Calculated properties

vdW-DF3-opt2 run on K1 Na2 O4 V1 (I-42m), at 7.5 GPa (remark: without LO-TO splitting) finished: maximum zone-center phonon frequency (no LO-TO splitting) = 836 1/cm
N12 run on C2 Hf1 Mo1 W1 (R3m) finished: formation energy per atom = -0.27 eV per atom
DFT (r2SCAN) run on Ca4 O1 P1 Sb1 (I4mm) finished: volumetric mass density = 3.251 g/cm^3, avg. NN distance rNN = 2.594 Å, length of lattice vector a = 4.578 Å, lattice constant c = 16.04 Å, mean distance between the antimony site and the 9 closest atoms = 3.284 Å
MACE-MPA-0 (machine-learned potential) run on stannite Cu2ZnGeTe4, under uniaxial strain of -4.5% in the [110] direction, other dimensions fixed finished: lowest zone-center optical phonon frequency (negative if imaginary) = 44.31 1/cm
BEEF-vdW run on B1 Pt3 Y1 (P4mm) finished: formation energy per atom = -0.90 eV per atom
BEEF-vdW run on CaF2 (Fm-3m) finished: atomic volume = 14.4 Å^3/atom; vs experimental value: volume 13.59 Å³/atom (298 K, diffraction)
DFT-PBEsol run on Au1 Cu2 Ga3 Sn3 Zr3 (P-1) finished: mean nearest-neighbour (NN) distance of copper for a coordination number of 12 = 2.933 Å
vdW-DF-C09 run on Ir2 Ta1 (Cmcm) (remark: doubtful: it includes the strain energy of another functional's geometry) finished: formation energy per atom = -0.51 eV per atom
SCAN+rVV10 run on Pb3 S2 Se1 (I4/mmm), at 1 GPa finished: atomic volume = 26.6 Å^3/atom
PET-OMat-S (machine-learned potential) run on CaMg2Ag2 (I4/mmm), +2% biaxial strain in the (100) plane finished: atomic volume = 23.8 Å^3/atom
SevenNet-0 (machine-learned potential) run on C2 Ge1 Si7 (R3m) finished: bulk modulus B0 = 95 GPa
vdW-DF-cx run on CaAg2In (P4/mmm) finished: formation energy per atom = -0.24 eV per atom
PET-OMat-S (machine-learned potential) run on Ga1 Si1 Ta6 (Pm-3) finished: longitudinal acoustic velocity (polycrystalline average) = 4.234 km s⁻¹, polycrystalline transverse sound velocity = 1.915 km s⁻¹, ΘD (elastic) = 249.0 K
DFT (r2SCAN) run on As3 Ga5 N2 (R3m), at 3 GPa finished: length of lattice vector a = 3.654 Å, lattice constant c = 45.12 Å, volumetric mass density = 5.743 g/cm^3, avg. NN distance rNN = 2.152 Å
AM05 run on B2 Co1 La1 Ni1 (I-4m2) finished: density of states within about 0.2 eV of the Fermi energy = 0.460 states/eV per atom
hybrid DFT (HSE06) run on Sc2CoIn (P4/mmm), -1% biaxial strain in the (100) plane finished: calculated VBM–CBM gap = 0.00 eV
rSCAN run on In1 N1 Ti2 (R3m) finished: formation energy per atom = -1.22 eV per atom
RS-DDH run on Cs1 K1 S1 (R-3m), in the CsRbS lattice finished: calculated minimum direct band gap = 4.048 eV
vdW-DF2 run on As4 Cd1 Ge2 Mg1 (I-4) (remark: without LO-TO splitting) finished: maximum zone-center phonon frequency (no LO-TO splitting) = 260 1/cm
hybrid DFT (HSE06) run on Ge1 Se4 Sn1 (C2), -1% axial strain in the [100] direction finished: atomic volume = 30.9 Å^3/atom
DFT (r2SCAN) run on Ge3Se2Te (P21/m) finished: reciprocal of the direction-averaged inverse hole effective mass = 0.119 m_0
CAM-B3LYP run on Mg5SSe4 (I4/mmm), +1.5% biaxial strain in the (001) plane, other dimensions held (remark: doubtful: the k-mesh, or the interpolation on it, may be too coarse) finished: calculated VBM–CBM gap = 6.04 eV
r2SCAN+rVV10 run on Co1 Fe1 Ge2 Sc1 (I-4m2), under biaxial strain of -2.25% in the (001) plane, other dimensions fixed finished: density of states within about 0.2 eV of the Fermi energy = 0.546 states/eV per atom, total energy per atom referenced to zero strain = 17.05 meV per atom, average in-plane stress (tensile positive) = -8.656 GPa
MS-PBEl run on Cr4 Ru1 (I4/m), -1% isotropic strain within the (001) plane finished: atomic volume = 11.6 Å^3/atom